r2SCAN-L gives the magnesium lead tin telluride MgPbSn2Te4 in P2/m, monoclinic (remark: doubtful: it includes the strain energy of another functional's geometry) a heat of formation of -0.5 eV/atom.

PET-OMat-S (machine-learned potential) predicts that CoLa$_2$Ge in R3m has a heat of formation of -0.5 eV/atom.

DFT-PBEsol gives FeSr$_2$O$_2$Cl$_2$ in I4/mmm a heat of formation of -2.2 eV/atom.

MACE-MPA-0 (machine-learned potential) gives CaSi$_2$ in P4$_3$32 a heat of formation of -0.3 eV/atom. As measured, CaSi2 (6-layer polytype, R-3m) has a formation enthalpy of -113.4 kJ/mol (powder, 298 K, Knudsen effusion mass spectrometry and microbalance).

MS0 predicts that Sc$_2$RbBr$_7$ in Cmmm has a heat of formation of -1.9 eV/atom.

PET-MAD-S 1.6 (machine-learned potential) gives Al$_3$Rh$_2$Ta in P4/mmm a heat of formation of -0.9 eV/atom.

SCAN+rVV10 gives Mo$_3$As$_2$P in P$\bar{6}$2c a heat of formation of -0.4 eV/atom.

vdW-DF2 predicts that BiGa$_2$Co$_4$Nb$_4$Sb in I$\bar{4}$ has a heat of formation of -0.2 eV/atom.

SevenNet-0 (machine-learned potential) predicts that W$_2$V in C2/m has a heat of formation of -0.2 eV/atom.

DFT-r2SCAN gives CdAsP in P3m1 a heat of formation of 0.1 eV/atom.

MS-B86bl gives WNbS$_3$Te in P3m1 (remark: doubtful: it includes the strain energy of another functional's geometry) a heat of formation of -0.6 eV/atom.

DFT-HSE06 gives Ga5P3AsSb in R3m a heat of formation of -0.4 eV/atom.

DFT-HSE06 gives Al$_2$NiHf$_6$ in P$\bar{6}$2m a heat of formation of -0.4 eV/atom.

DFT-HSE06 predicts that V$_2$WZr in Fm$\bar{3}$m (remark: doubtful: it includes the strain energy of another functional's geometry) has a heat of formation of 0.2 eV/atom.

PET-MAD-S 1.6 (machine-learned potential) predicts that In$_2$MgGeN$_4$ in I$\bar{4}$2m has a heat of formation of -0.4 eV/atom.

DFT-PBEsol gives BaCaAsF in P4/nmm a heat of formation of -2.1 eV/atom.